We ran r²SCAN on Mn₃GeC (space group Pm3̄m, #221) and found that its field gradient Vzz (Mn) is -12.2 ×10²¹ V/m², its field gradient's asymmetry (Mn) is 0.13, its quadrupole coupling size (Mn) is 97.3 MHz, its highest NQR line (Mn) is 29.1 MHz, its field gradient Vzz (Ge) is 3.38 ×10²¹ V/m² and its field gradient's asymmetry (Ge) is 0.00.
We ran r²SCAN on NaPd₃Si₂ (space group Imm2, #44) and found that its resistivity times mean free path along worst axis is 34.5 ×10⁻¹⁶ Ω m².
We ran r²SCAN on Ac₂Ir₅B₄ (space group Fmmm, #69) and found that its formation energy is -0.7 eV per atom.
When NbRh₆Ir₂ (space group C2/m, #12) is calculated with r²SCAN, the width of hyperbolic range is 0.00 eV and the mean interband ε2 from 800 to 2500 nm is 104.
When Cu₂ZnGeSe₂S₂ (space group Pmn2₁, #31) is calculated with HSE, the theoretical band gap is 1.5 eV. Experiment gives Cu2ZnGeSe2S2 (alloy, I-4) a band gap of 1.69 eV (film, external quantum efficiency edge).
We ran r2SCAN+rVV10 on Ba₆P₃Br₂Cl (space group P3̄m1, #164) and found that its electron density of states mass is 1.1 m_e, its effective density of conduction states at 300 K is 3.1e+19 per cm³, its distance to the next conduction band is 0.12 eV, its hole mass is 4.5 m_e, its hole density of states mass is 9.8 m_e and its effective density of valence states at 300 K is 7.8e+20 per cm³.
We ran r²SCAN on CrFe₈ (space group I4/mmm, #139) and found that its bulk modulus is 163 GPa.
We ran r²SCAN on Y₄AuSeS₂ (space group P2/m, #10) and found that its reflectance (450 nm) is 35 %, its reflectance (550 nm) is 43 %, its reflectance (633 nm) is 47 % and its reflectance (650 nm) is 48 %.
When C₃₂H₃₂N₂ (space group P1̄, #2) is calculated with HSE, the theoretical band gap is 3.3 eV.
We ran r²SCAN on Ca₂RhIr₃Si₄ (space group P4̄m2, #115) and found that its theoretical band gap is 0.0 eV.
When La₃Al₄Sn₂ (space group C2/m, #12) is calculated with r²SCAN, the electrons per atom (filled shells, La 5d) is 2.2, the band centre from the Fermi level (filled shells, La 5d) is -1.74 eV, the electrons per atom (filled shells, La 4f) is 0.1, the band centre from the Fermi level (filled shells, La 4f) is -1.61 eV, the electrons per atom (filled shells, Al 3p) is 2.2 and the band centre from the Fermi level (filled shells, Al 3p) is -2.50 eV.
We ran r²SCAN on LaRhSb (space group Pnma) and found that its permittivity at 633 nm (ε1) is 7.1 and its permittivity at 633 nm (ε2) is 12.
We ran r²SCAN on NaLaSiS4 (space group P21) and found that its quadrupole coupling size (La) is 34.4 MHz, its highest NQR line (La) is 7.01 MHz, its field gradient Vzz (Si) is -1.19 ×10²¹ V/m² and its field gradient's asymmetry (Si) is 0.35.
We ran r²SCAN on Co₄GaS₈ (space group F4̄3m, #216) and found that its band centre from the Fermi level (filled shells, S 3p) is -3.52 eV.
When La₈Ga₂Ti₂O₁₉ (space group Pm, #6) is calculated with r2SCAN shifted to the HSE06 gap, the refractive index at long wavelengths is 1.96, the electronic permittivity is 3.86, the refractive index at 589 nm is 2.01, the birefringence at long wavelengths is 0.013, the birefringence at 589 nm is 0.016 and the Abbe number is 33.
When Mg₂MnI₆ (space group P3̄1m, #162) is calculated with r2SCAN+U+rVV10, the electron mass (in the ab plane) is 0.87 m_e and the electron mass (along c) is 12 m_e.
We ran HSE on Cd(IO₃)₂ (space group P2₁2₁2₁, #19) and found that its theoretical least direct gap is 4.79 eV, its theoretical band gap with spin-orbit coupling is 4.59 eV and its theoretical least direct gap with spin-orbit coupling is 4.72 eV.
We ran HSE on AgPb(CO3)2 (space group C2/c) and found that its sizes of the largest moments within atomic spheres (Ag) is 0.48 μB.
We ran r2SCAN+rVV10 on KTlIn₂Br₄ (space group P2/m, #10) and found that its energy above hull is 50 meV/atom, its cohesive energy is 2.87 eV/atom, its density is 4.64 g/cm³ and its formation energy with spin-orbit coupling is -1.028 eV/atom.
We ran r2SCAN+rVV10 shifted to the HSE06 gap on K7TaAs4 (space group Pmn21) and found that its refractive index at long wavelengths is 2.46, its electronic permittivity is 6.06, its refractive index at 589 nm is 3.44, its birefringence at long wavelengths is 0.045, its birefringence at 589 nm is 0.094 and its onset of direct absorption at 1 per μm is 1.98 eV.
We ran r²SCAN on ordered Ta₀.₅Nb₀.₅Co (space group P2₁/m, #11) and found that its elastic constant (C11) is 344 GPa, its elastic constant (C12) is 149 GPa, its elastic constant (C13) is 134 GPa, its elastic constant (C22) is 307 GPa, its elastic constant (C23) is 171 GPa and its elastic constant (C33) is 283 GPa.
When CuCr₂O₅ (space group C2/c, #15) is calculated with r2SCAN+U, the shear modulus is 87.9 GPa, the Young's modulus is 226 GPa, the Poisson ratio is 0.29, the density is 5.19 g/cm³, the hydrostatic bulk modulus is 171 GPa and the universal anisotropy index is 0.33.
When Pd3Ga (space group P4/mbm) is calculated with r²SCAN, the shear modulus is 55.1 GPa, the Young's modulus is 149 GPa, the Poisson ratio is 0.35, the density is 10.9 g/cm³, the hydrostatic bulk modulus is 168 GPa and the universal anisotropy index is 0.35.
We ran r²SCAN on Ti₁₀NiSb₅ (space group I422, #97) and found that its mean interband ε2 from 800 to 2500 nm is 39.